ordered In0.25Ga0.25Al0.5Sb [P-4m2] / GGA-PBEsol / calculated bandgap energy 0.47 eV
NbV2CN2 [Amm2], lattice fixed to that of NbMo2CN2 / r²SCAN / density of states within about 0.2 eV of the Fermi energy 0.627 states/eV per atom / free-carrier plasma energy averaged over all directions 3.016 eV / ⟨ρλ⟩ (orientational average) 13.55 10⁻¹⁶ Ω m²
calcium trisulfide [Aea2], -0.75% (001) biaxial strain / vdW-DF2 / calculated bandgap energy 0.87 eV
kesterite copper zinc tin selenide [I-4] / HISS+SOC / calculated Eg^dir 1.087 eV; vs observed: band gap = 1.0 eV (tetragonal)
Rb2BaSnI6 [R3] / HSE / G_Hill 4.23 GPa / Young's modulus (Voigt–Reuss–Hill average) 11.49 GPa / elastic constant C11 20.73 GPa / elastic constant C12 12.76 GPa / elastic constant C13 10.85 GPa / elastic constant C33 14.15 GPa
CoCuTi2 [Imm2], on the lattice of CoCuAl2 / HSE12s (remark: doubtful: it relaxed to a cell whose proportions differ from the given one's by over 8%) / density of states within about 0.2 eV of the Fermi energy 0.558 states/eV per atom / average Fermi velocity 3.423 10⁵ m/s
Na4GaI2Cl3 [Cm] / PET-MAD-S 1.6 (machine-learned potential) / shear sound speed (polycrystalline) 1.858 km s⁻¹ / θD from the mean sound velocity 204.2 K
MnFe2Si [Fm-3m], -1.6% (110) biaxial strain / GGA-PBEsol / cell volume per atom 10.3 Å³ per atom; vs observed: unstrained MnFe2Si (Fm-3m): volume = 10.92 Å³/atom (diffraction)
ZrPtSi2 [R-3m] / HSEsol / elastic constant C33 186.5 GPa / elastic constant C44 78.70 GPa / isotropic Poisson ratio (VRH) 0.325 / polycrystalline longitudinal sound velocity 5.435 km s⁻¹ / shear sound speed (polycrystalline) 2.765 km s⁻¹ / θD from the mean sound velocity 366.5 K
IrSn2 [Fm-3m] / SevenNet-0 (machine-learned potential) (remark: without LO-TO splitting) / maximum zone-center phonon frequency (no LO-TO splitting) 128 1/cm
KSrCO3F [P-6m2] / GGA-PBEsol (remark: without LO-TO splitting) / maximum zone-center phonon frequency (no LO-TO splitting) 1430 1/cm
magnesium orthogermanate [Fd-3m] / vdW-DF-cx (remark: doubtful: it includes the strain energy of another functional's geometry) / ΔEf -2.45 eV/atom
Y2CuGa3 [Cm] / r²SCAN (remark: doubtful) / density of states within about 0.2 eV of the Fermi energy 0.519 states/eV per atom
NbWMo2 [P4/mmm] / r²SCAN / cell volume per atom 16.2 Å³ per atom
ZrPb2S5Se [P3m1] / HSE06+D3(BJ) / K0 42 GPa
SrMg5Te6 [C2/m] / B1WC / calculated bandgap energy 1.76 eV